When CuSnO2 (P4mm) (-3.6% equibiaxial strain in (001)) is calculated with rev-vdW-DF2, the volume is 15.7 Å³ per atom.
We ran PBEsol on Sr3As4 (Fdd2) and found that its volume is 27.8 Å³ per atom. In the lab, Sr3As4 (Fdd2) shows a volume of 28.30 Å³/atom (diffraction).
We ran PET-OMat-S (machine-learned potential) on ordered CdS0.2Se0.8 (R-3m) and found that its volume is 23.2 Å³ per atom.
When HfTi3Si2Ge2 (Pmm2) is calculated with PET-OMAD-S (machine-learned potential), the volume is 15.7 Å³ per atom.
When spinel cadmium aluminum selenide is calculated with PET-OMat-S (machine-learned potential), the volume is 23.6 Å³ per atom. In experiments on CdAl2Se4 (I-4), the volume is 25.20 Å³/atom (diffraction).
When Sc4CN3 (Pm-3m) is calculated with PBE, the volume is 11.8 Å³ per atom.
We ran SevenNet-0+D3(BJ) (machine-learned potential) on silica (SiO2) (I41/amd) and found that its volume is 8.6 Å³ per atom. As measured, SiO2 (P3221) has a volume of 12.55 Å³/atom (diffraction).
We ran PBEsol on CrMoN2 (P63/mmc) (+3.6% equibiaxial strain in (0001)) and found that its volume is 9.3 Å³ per atom.
We ran WC on PbSbAsO6 (P312) (+2% equibiaxial strain in (0001)) and found that its volume is 14.2 Å³ per atom.
When rock-salt calcium oxide is calculated with PBEsol+D3(BJ), the volume is 13.2 Å³ per atom. Experimentally, it has a volume of 13.92 Å³/atom (298 K, diffraction).
We ran MACE-MPA-0 (machine-learned potential) on In2Ga2AlAs5 (R3m) (R3m order with 43% unlike pairs) and found that its volume is 26.0 Å³ per atom.
When 9R-zinc sulfide is calculated with PBEsol, the volume is 19.2 Å³ per atom. Experiment gives ZnS (10-layer polytype, P63mc) a volume of 19.76 Å³/atom (diffraction).
When ordered WS1.25Se0.75 (Pm) is calculated with GFN1-xTB (tight binding), the volume is 17.6 Å³ per atom.
When zinc-blende indium arsenide (F-43m) (-2% equibiaxial strain in (001)) is calculated with r²SCAN+D4, the volume is 27.7 Å³ per atom. When unstrained InAs (F-43m) is measured, the volume is 27.79 Å³/atom (diffraction).
When Sc2AlN3 (Cm) is calculated with MACE-MPA-0 (machine-learned potential), the volume is 12.4 Å³ per atom.
When Ge5C3 (P-43m) (ε_[001] = +2%, uniaxial) is calculated with r²SCAN, the volume is 14.5 Å³ per atom.